Computed values

Task: estimate the PBEsol result for a (10-10)-oriented surface of ZrTa2C3 (zirconium tantalum carbide) (space group P-3m1) (5.5 Å thick).
Answer: mean distance to the nearest neighbour 2.040 Å, distance between the film's outermost nuclei 4.309 Å and shortest distance between two atoms 1.987 Å

Task: estimate the BLYP result for Si substituting for N (SiN) (next to 3 Al and 3 Y) in Y2ScAlN4 (yttrium scandium aluminum nitride) (space group R-3m) (sublattice concentration 1/16) (remark: doubtful: it includes the strain energy of another functional's geometry).
Answer: substitution energy 3.73 eV

Q: What does PBE give for a neutral O vacancy (next to 1 Ge, 1 Si and 1 Sn) in Sn2GeSiO8 (space group C2/m) (36-atom cell, from the pure elements)?
A: The formation energy is 3.57 eV.

Q: What does PBE+D3 give for C substituting for N (CN) (next to 3 Al and 1 Ga) in InGaAl2N4 (indium gallium aluminum nitride) (space group Pm) (25% C doping) (remark: doubtful)?
A: The calculated widest gap near the Fermi level is 0.851 eV.

Task: estimate the PBE result for LaCo4Zn (space group P-6m2).
Answer: net magnetic moment 0.75 μB per atom

Q: What does r2SCAN give for a (11-20)-oriented surface of In4GaP5 (indium gallium phosphide) (space group R3m) (8.2 Å thick)?
A: The ionization potential is 5.49 eV.

Experimentally, NbPS (Immm) has a volume of 16.08 Å³/atom (diffraction).
Task: estimate the PBE result for NbPS (space group Immm).
Answer: volume 16.3 Å³ per atom

Q: What does LDA give for P substituting for Te (next to 3 Ge and 3 Sb) in Ge2SbGaTe5 (space group P3m1) (20% P)?
A: The density of states within about 0.4 eV of the Fermi level is 0.377 states/eV per atom.

Task: estimate the PBE result for a neutral Ga-site vacancy (VGa) in GaScN2 (gallium scandium nitride) (space group P-4m2) (32-atom simulation cell).
Answer: mean outward shift of the defect site's first shell of neighbours 0.384 Å and largest shift of a host atom 0.395 Å

Q: What does PBE give for a (10-10)-oriented surface of TiMoN2 (titanium molybdenum nitride) (space group P-3m1) (9.8 Å thick)?
A: The work function is 3.91 eV.

Experiment gives Sb2Se3 (Pnma) a = 11.68 Å (300 K, on the paper's own axes) and a density of 5.81 g/cm³ (orthorhombic).
Q: What does rev-vdW-DF2 give for antimonselite (antimony(III) selenide)?
A: The lattice constant a is 11.90 Å, the lattice constant b is 4.021 Å, the lattice constant c is 11.44 Å, the density is 5.832 g/cm³, the mean distance to the nearest neighbour is 2.702 Å and the mean spacing of the layers is 5.948 Å.

Task: estimate the PBEsol result for Ga substituting for Si in TaSiC2 (space group P3m1) (1 in 9).
Answer: substitution energy 0.80 eV

Q: What does LDA give for a (0001)-oriented surface of yttrium(III) oxide (space group R-3c) (12.5 Å thick)?
A: The ionization potential is 3.75 eV.

Task: estimate the PBE result for Ga3PAs2 (space group Cm).
Answer: formation energy -0.36 eV per atom

Task: estimate the r2SCAN result for a thin (110)-oriented layer of titania (film thickness ~12 Å).
Answer: calculated band gap 2.67 eV

Q: What does LAK give for neutral Pd on the Si site (PdSi) in palladium silicide (space group Pnma) (24-atom simulation cell)?
A: The density of states within about 0.4 eV of the Fermi level is 0.277 states/eV per atom.

Q: What does RPBE give for MnReSb8 (space group P1)?
A: The density of states within about 0.4 eV of the Fermi level is 0.517 states/eV per atom, the spin polarisation near the Fermi level is -8.85 % and the largest spin moment on one atom is 3.341 μB.

Q: What does HSE06 give for a (10-10)-oriented surface of Al6As5P (space group P31m) (6.0 Å thick)?
A: The calculated smallest direct gap is 2.024 eV.

Task: estimate the r2SCAN result for the (100) surface of YNbO4 (space group P21) (10.4 Å film).
Answer: electron affinity 3.88 eV

Task: estimate the PBE+D3 result for a (11-20)-oriented surface of lithium calcium hexafluoroaluminate (space group P312) (5.0 Å thick) (remark: doubtful: it includes the strain energy of another functional's geometry).
Answer: surface energy 0.87 J/m²

Q: What does PET-OMat-S (machine-learned potential) give for Pt2Ni2Si3Ge (space group I4mm)?
A: The formation energy is -0.42 eV per atom.

Task: estimate the PBE result for Ca2WMoO8 (calcium tungsten molybdenum oxide) (space group I-4) (remark: doubtful).
Answer: mean electron effective mass 3.74 electron masses

Q: What does SevenNet-l3i5 (machine-learned potential) give for Mg5ZnO6 (magnesium zinc oxide) (space group P31m)?
A: The volume is 12.3 Å³ per atom.

Q: What does AM05 give for Sn2Ge3SiN8 (space group Pm)?
A: The volume is 13.3 Å³ per atom.

Measurements on Pr (α-dcph, P63/mmc) find an ordered moment of 0.36 μB (for Pr).
Task: estimate the PBEsol result for Pr (space group P63/mmc).
Answer: density of states within about 0.2 eV of the Fermi level 6.065 states/eV per atom, mean Fermi velocity 1.098 10⁵ m/s, spin polarisation near the Fermi level 69.88 % and largest spin moment on one atom 1.752 μB

Task: estimate the PBE result for a neutral Zn-site vacancy (VZn) (site 4 of 5) in MgZn5O6 (magnesium zinc oxide) (space group Cm) (24-atom simulation cell).
Answer: net spin moment of the cell 1.968 μB and largest spin moment on one atom 0.335 μB

Q: What does PBEsol give for F substituting for O (FO) in beta-NbNO (sublattice concentration 1/8)?
A: The substitution energy is 0.15 eV.

Task: estimate the PBE0@PBE result for AlTaO4 (space group C2/m).
Answer: calculated band gap 6.74 eV

Task: estimate the PBEsol result for a (110)-oriented surface of GaAlP2 (gallium aluminum phosphide) (space group Pmc21) (10.0 Å thick).
Answer: electron affinity 3.99 eV

Q: What does r2SCAN give for a (010)-oriented surface of PtPdSi2 (platinum palladium silicide) (space group Pmn21) (11.1 Å thick)?
A: The work function is 4.92 eV.

Experimentally, La2O3 (P-3m1) has a band gap of 5.8 eV (hexagonal).
Task: estimate the r2SCAN0 result for hexagonal lanthanum(III) oxide.
Answer: calculated widest gap near the Fermi level 6.318 eV and calculated gap between filled and empty levels 6.318 eV

Q: What does PBE give for a sheet of WMoSe4?
A: The ionization potential is 5.15 eV.